{"compound": "In2 Sb4 Se4 Te5", "space_group": "Cm, No. 8", "system": "two-dimensional (2D) nanosheet, 2-layer-thick film", "method": "optB86b-vdW", "calculated minimum direct band gap [eV]": 0.354}
{"compound": "O2 Pb1 (100)", "space_group": "C2/m, No. 12", "system": "7.8 Å slab", "method": "HISS", "calculated minimum direct band gap [eV]": 2.010}
{"compound": "S1 Sn1 (001)", "space_group": "P4/nmm, No. 129", "system": "11.5 Å slab", "method": "HISS+SOC", "calculated minimum direct band gap [eV]": 1.679, "experiment": "bulk S1 Sn1 (alpha-S1 Sn1, orthorhombic Pnma): smallest direct gap = 1.3 eV (single crystal, 300 K, spectroscopic ellipsometry)"}
{"compound": "Se4 Sn1 Zr1", "space_group": "Imm2, No. 44", "system": "two-dimensional (2D) nanosheet, 1 monolayer", "method": "rVV10", "calculated minimum direct band gap [eV]": 0.950}
{"compound": "As2OS2", "space_group": "P1", "system": "sheet, 1 layer", "method": "HSE06+D3", "calculated minimum direct band gap [eV]": 2.864}
{"compound": "O5 Rb1 Sr2 Ta1 (010)", "space_group": "Immm, No. 71", "system": "6.2 Å slab", "method": "DFT-HSE06", "calculated minimum direct band gap [eV]": 3.327}
{"compound": "LiC2HO2 (010)", "space_group": "P-1, No. 2", "system": "14.1 Å slab", "method": "HSE06@PBE", "calculated minimum direct band gap [eV]": 4.523}
{"compound": "Bi2 Hf2 Pd1 Ru1", "space_group": "I-42d, No. 122", "method": "v2-sregTM", "calculated minimum direct band gap [eV]": 0.383}
{"compound": "Au1 Bi1 Sr1 (110)", "space_group": "F-43m, No. 216", "system": "7.5 Å slab", "method": "DFT-HSE06", "calculated minimum direct band gap [eV]": 0.768}
{"compound": "Cu1 O1 Se1 Y1 (100)", "space_group": "P4/nmm, No. 129", "system": "5.8 Å slab", "method": "mBEEF", "calculated minimum direct band gap [eV]": 0.690, "experiment": "bulk Cu1 O1 Se1 Y1 (P4/nmm): optical gap = 2.58 eV (polycrystal, bulk)"}
{"compound": "Ag2HgGeS2Se2", "space_group": "Fmm2", "system": "(110) surface, 8.6 Å film", "method": "DFT-HSE06", "calculated minimum direct band gap [eV]": 1.585}
{"compound": "CsHSe", "space_group": "P21/m", "system": "(100) surface, 9.5 Å film", "method": "N12-SX", "calculated minimum direct band gap [eV]": 3.421}
{"compound": "Ag1 K1 Se1 (100)", "space_group": "P4/nmm, No. 129", "system": "8.9 Å slab", "method": "DFT-HSE06", "calculated minimum direct band gap [eV]": 1.485}
{"compound": "In4AlP5", "space_group": "I-4m2", "system": "(100) surface, 4.1 Å film", "method": "DFT-r2SCAN", "calculated minimum direct band gap [eV]": 2.203, "experiment": "Al0.2In0.8P (P63mc): band gap = 1.8 eV (nanostructure, 300 K, broad cathodoluminescence peak assigned to the shell)"}
{"compound": "Cs1 H1 O7 S2 (001)", "space_group": "P-1, No. 2", "system": "8.6 Å slab", "method": "HISS+SOC", "calculated minimum direct band gap [eV]": 7.875}
{"compound": "Co1 Cu1 H6 K2", "system": "slab model of the (11-20) surface, approximately 11 Å thick, indexed in the unit cell of the ordered structure", "method": "DFT-PBEsol", "calculated minimum direct band gap [eV]": 0.930}